formula & symmetry & case & theory & remark & result & experiment \\
\hline
GaGe₃Ru₄ & P4/mmm, #123 & - & r2SCAN+rVV10 & - & volume per atom 13 Å3/atom & - \\
Mn₃O₆Sc & Ia-3, #206 & - & r2SCAN & - & min. optical phonon freq. (Γ point) 125 cm-1 & - \\
tellurobismuthite (bismuth(III) telluride) & - & - & r2SCAN+rVV10 & - & volume per atom 35 Å3/atom & volume = 33.95 Å³/atom (diffraction) \\
Nb₅Ta₂Zr & I4/mmm, #139 & - & PBEsol & - & volume per atom 18 Å3/atom & - \\
B₆C₆Li₃Mg & P-31m, #162 & spin-orbit: if heavy & r2SCAN with the coupling to phonons & - & electronic heat capacity coefficient calculated with r2SCAN, after any correction for spin-orbit interaction 16.77 mJ/(mol K²) & - \\
(110)-oriented GeO₄Ti surface & I4₁md, #109 & - & r2SCAN & - & γ_surf 1.0 J/m² & - \\
Br₃CsCu₂ & Cmcm, #63 & temperature: 600, bands: hse06, doping: 21 & Boltzmann transport with scattering in proportion to the density of states (r2SCAN's bands fitted to HSE06's, with spin-orbit coupling) & - & S (p-type, 10²¹ cm⁻³, 600 K, 1/τ ∝ DOS) 51 μV K⁻¹ & - \\
(11-20)-oriented Ge₂Te₃Tl surface & P-31m, #162 & - & r2SCAN+rVV10 & - & γ_surf 0.3 J/m² & - \\
B2 AlIr & Pm-3m, #221 & spin-orbit: if heavy & Ziman's formula (on r2SCAN's electron-phonon coupling, with PBEsol's spin-orbit correction) & - & temperature coefficient of the phonon-limited resistivity at 300 K (r2SCAN, with any spin-orbit correction) 0.381 % per K & - \\
Fe₁₂Sb₇Tb₅ & P4/mmm, #123 & - & r2SCAN & - & ρ_calc 7.83 g/cc; formation energy with respect to competing phases 67 meV atom⁻¹; density of states at the Fermi level 0.39 per eV per atom & - \\
Hf2Ir5Be2Al & P4/mbm & - & r2SCAN, at 300 K with vibrations & - & phonon-corrected volume V at 300 K from the r2SCAN meta-GGA 13.92 Å3/atom & - \\
Br₅Sn₂Tl & I4/mcm, #140 & - & r2SCAN+rVV10 & or more & m*e along the heaviest axis 50 m_0 & - \\